At the PBEsol level, orthorhombic HfSi3O8 (space group C222) shows a theoretical bandgap of 4.79 eV.

According to PBE, monoclinic ordered In1.5Al1.5As1.5Sb0.5Bi (space group Cm) has a density ρ of 5.369 g/cm³, a ⟨d_NN⟩ of 2.666 Å, a unit-cell parameter a of 7.618 Å, a b-axis lattice constant of 13.20 Å, a lattice parameter c of 7.749 Å and an angle between the a and c axes of the conventional cell of 109.1 °.

At the PBE level, MgO (+1.5% uniaxial deformation along [110], cell otherwise fixed) shows a hole effective mass m_h* harmonically averaged over directions of 0.845 m0, a ΔE vs. the undeformed cell of 1.952 meV/atom and a σ (uniaxial, tension positive) of 4.658 GPa.

According to PET-OMat-S (machine-learned potential), tetragonal BaAl4 (space group I4/mmm) (pressure: 1 GPa) has an atomic volume of 23.3 Å3/atom.

According to PBE0, rhombohedral BaTiO3 (space group R3m) ((0001) biaxial strain, ε = +1%) has a theoretical bandgap of 4.80 eV. When unstrained BaTiO3 (tetragonal, P4mm) is measured, the band gap is 3.2 eV (approximate).

According to PBE, GaAlAsSb (space group R3m) (remark: doubtful: the gap is so narrow that the bands may be inverted) has an effective mass of electrons of 0.04 m0.

At the PBEsol level, NaO3F (space group P213) shows a density ρ of 2.498 g/cm³, a ⟨d_NN⟩ of 1.780 Å, a unit-cell parameter a of 6.208 Å and a mean F-site bond distance (CN = 3) of 2.263 Å.

According to r2SCAN, Al2ScN3 (space group P3m1) (on the lattice of Al2GaN3) has a frequency of the lowest Γ-point optical mode (negative values denote imaginary frequencies) of 61.03 cm⁻¹, an orientationally averaged electronic relative permittivity ε_r,∞ of 5.013, an orientationally averaged refractive index in the long-wavelength limit of 2.239 and an extraordinary minus ordinary refractive index of -0.031.

At the PBE+D3(BJ) level, CdSn3O4 (space group P4mm) shows an atomic volume of 17.6 Å3/atom.

At the PBE level, orthorhombic SnC2O6 (space group C222) shows a hole effective mass m_h* harmonically averaged over directions of 2.432 m0.

At the PBEsol level, orthorhombic Pb3ZrHf2O9 (space group Cmmm) (remark: doubtful) shows a hole effective mass m_h* harmonically averaged over directions of 0.484 m0.

At the PET-OMat-S (machine-learned potential) level, tetragonal YNi2Ge2 (space group I4/mmm) shows a frequency of the lowest Γ-point optical mode (negative values denote imaginary frequencies) of 76.78 cm⁻¹.

At the LDA level, ScZnInO4 (space group R3m) (-1% biaxial strain in the (0001) plane) shows a theoretical lowest direct bandgap of 1.629 eV.

At the GFN1-xTB (tight binding) level, monoclinic ordered ZrW0.5Mo0.5S4 (space group Pm) ((001) biaxial strain, ε = +3%) (remark: doubtful: it relaxed to a cell whose proportions differ from the given one's by over 8%) shows an atomic volume of 20.0 Å3/atom.

According to PBE, tetragonal Sn2CGe (space group P-4m2) has a bulk elastic modulus of 69 GPa.

At the r²SCAN+SOC level, WZrTi2Si8 (space group Amm2) (remark: doubtful: it includes the strain energy of another functional's geometry) shows a ΔH_f of -0.39 eV/atom.

According to PBE, cubic TaGe (space group F-43m) has an average DOS within approximately ±0.2 eV of the Fermi level of 0.792 states/eV per atom and a Fermi-surface average of v_F of 3.953 10⁵ m/s.

According to PET-OMat-S (machine-learned potential), monoclinic NaFeO2 (space group C2/m) (remark: doubtful) has an atomic volume of 11.0 Å3/atom. As measured, NaFeO2 (Pna21) has a volume of 13.60 Å³/atom (diffraction).

At the PBEsol level, Al2TiO5 (space group Cmc21) shows a theoretical bandgap of 3.27 eV.

According to r2SCAN, monoclinic Ag3In2CoO6 (space group C2/m) has a hole effective mass m_h* harmonically averaged over directions of 1.019 m0.

According to LDA, rhombohedral SbBPAs (space group R3m) has an atomic volume of 17.8 Å3/atom.

According to PBEsol, tetragonal TaO2F (space group P4_2/mmc) ((100) biaxial strain, ε = -0.8%) has a lattice parameter c of 7.658 Å, a density ρ of 6.506 g/cm³, a ⟨d_NN⟩ of 1.940 Å, a d_min(Ta–first shell) of 1.914 Å, a longest Ta–X distance (X = first-shell neighbor) of 1.975 Å and a perpendicular strain ε_⊥ along the (100) normal of 0.099 %.

According to EAM (force field), rhombohedral Ni3Au (space group R-3m) has an elastic modulus C44 of 39.16 GPa, a Hill-averaged Poisson ratio of 0.360, an aggregate compressional wave velocity V_P of 3.910 km s⁻¹, a transverse wave speed c_T in a polycrystalline solid of 1.828 km s⁻¹ and a Debye temperature from elastic wave velocities of 262.4 K.

According to PBE+U, hexagonal ScCuMn3O8 (space group P6_3mc) has a unit-cell parameter a of 5.888 Å and a lattice parameter c of 9.518 Å.

According to SevenNet-0+D3(BJ) (machine-learned potential), rhombohedral ordered Mg0.4Cd0.2Zn0.4O (space group R3m) has a ΔH_f of -1.86 eV/atom.

According to PBE+D3(BJ), CdTe (under biaxial strain of +2.4% in the (001) plane, other dimensions fixed) has a theoretical bandgap of 0.47 eV. As measured, unstrained CdTe (zinc blende, F-43m) has a band gap of 1.5 eV.

According to PBEsol, trigonal ordered SnReSe0.5Te3.5 (space group P3m1) (remark: doubtful: it includes the strain energy of another functional's geometry) has a ΔH_f of 0.18 eV/atom.

At the PBEsol level, trigonal ZrSi7C8 (space group P3m1) shows a ΔH_f of -0.17 eV/atom.

According to MACE-MPA-0 (machine-learned potential), tetragonal LiAg2Al (space group P4/mmm) (under biaxial strain of +1.5% in the (001) plane, other dimensions fixed) has a ΔE vs. the undeformed cell of 2.942 meV/atom and a mean in-plane stress σ_∥ (positive = tensile) of 1.890 GPa.

According to optB88-vdW, CdHgMn2S4 (space group P3m1) (remark: not the ground state) has an atomic volume of 24.2 Å3/atom.

According to PET-OMat-S (machine-learned potential), Ga2Al2AsSb3 (space group R3m) (-2.25% uniaxial strain along [0001]) has an atomic volume of 28.0 Å3/atom.

According to MACE-MPA-0 (machine-learned potential), monoclinic ordered In0.25Al0.75P0.25As0.75 (space group Cm) has an atomic volume of 24.0 Å3/atom.